- CCoTS (I-42m): r2SCAN meta-GGA (remark: not the ground state) average volume per atom 19 A^3/atom [measured: volume 19.63 Å³/atom (diffraction)]
- BaZn3Si (I4mm): SCAN average volume per atom 21 A^3/atom
- HfNbCN (I41md): mBEEF average volume per atom 11 A^3/atom
- γ-Sr2GeSe4, -2.25% equibiaxial strain in (001): PET-OMAD-S (machine-learned potential) average volume per atom 27 A^3/atom [measured: unstrained Sr2GeSe4 (Ama2): volume 28.70 Å³/atom (diffraction)]
- chalcopyrite CuGaSe2 (I-42d), +1% biaxial strain in the (100) plane: HISS average volume per atom 22 A^3/atom [measured: unstrained CuGaSe2 (I-42d): volume 21.76 Å³/atom (293 K, diffraction)]
- CdZnTe2 (Pmc21): r2SCAN meta-GGA average volume per atom 32 A^3/atom
- RuMoSi4C6 (P3m1): HSE06 hybrid DFT average volume per atom 11 A^3/atom
- β-Sn (I41/amd), -1% uniaxial strain along [001]: LDA+SOC average volume per atom 26 A^3/atom [measured: unstrained Sn (I41/amd): volume 27.05 Å³/atom (diffraction)]
- ordered Sr1.5Ca2.5RuN4 (P1): HSE06 hybrid DFT average volume per atom 16 A^3/atom
- Ca2HgNSb (P4/mmm): HSE06 hybrid DFT average volume per atom 22 A^3/atom
- Tl2Ga2S3Te (P3m1): rVV10 average volume per atom 28 A^3/atom
- Y6In2O (Fm-3m): PET-OMAD-S (machine-learned potential) average volume per atom 24 A^3/atom
- ZnS (P63mc), +1% biaxial strain in the (0001) plane: SevenNet-0 (machine-learned potential) average volume per atom 21 A^3/atom [measured: unstrained ZnS (16-layer polytype, P63mc): volume 19.78 Å³/atom (diffraction)]
- RbScO2 (P63/mmc): r2SCAN meta-GGA average volume per atom 15 A^3/atom [measured: volume 14.63 Å³/atom (diffraction)]
- CuBiOTe (P4/nmm), -0.75% [100] uniaxial strain: DFT (PBEsol) average volume per atom 19 A^3/atom
- ordered Mg0.75Zn0.25Se (R-3m), under 10 GPa: mBEEF average volume per atom 18 A^3/atom
- MgCd5Se6 (P3m1): DFT (PBEsol) average volume per atom 28 A^3/atom
- TaVAsP (Imm2): r2SCAN meta-GGA average volume per atom 15 A^3/atom
- ordered CuGaSe0.5Te1.5 (C2), -3.6% equibiaxial strain in (001): DFT (PBEsol) average volume per atom 24 A^3/atom
- CaAuZn3 (I4mm): r2SCAN meta-GGA average volume per atom 19 A^3/atom
- KGeP (P63mc): r2SCAN meta-GGA average volume per atom 25 A^3/atom
- Sc2RhNi (P4/mmm): PET-OMat-S (machine-learned potential) average volume per atom 16 A^3/atom
- Al4BP4Sb (R3m), at 3 GPa: HSE06 hybrid DFT average volume per atom 20 A^3/atom
- CsAlTe2 (Ama2): DFT (PBEsol) average volume per atom 44 A^3/atom
- Pt3STe3Se2 (R3): HSE06+D3(BJ) average volume per atom 20 A^3/atom
- MgAg2GeS4 (I-4): PBEsol+D3(BJ) average volume per atom 21 A^3/atom
- MgRuPdIn (F-43m): DFT-LDA average volume per atom 15 A^3/atom
- Ca2InSbO6 (C2/m): DFT (PBEsol) average volume per atom 13 A^3/atom
- LaRu2Si2N (I4/mmm), +1.5% [110] uniaxial strain: HSE06 hybrid DFT average volume per atom 16 A^3/atom
- Zn2GaBiO6 (R3): Hartree-Fock+SOC average volume per atom 11 A^3/atom
- CsHSe (Pm): rev-vdW-DF2 average volume per atom 28 A^3/atom
- NbNi4 (I4/m): rev-vdW-DF2 average volume per atom 12 A^3/atom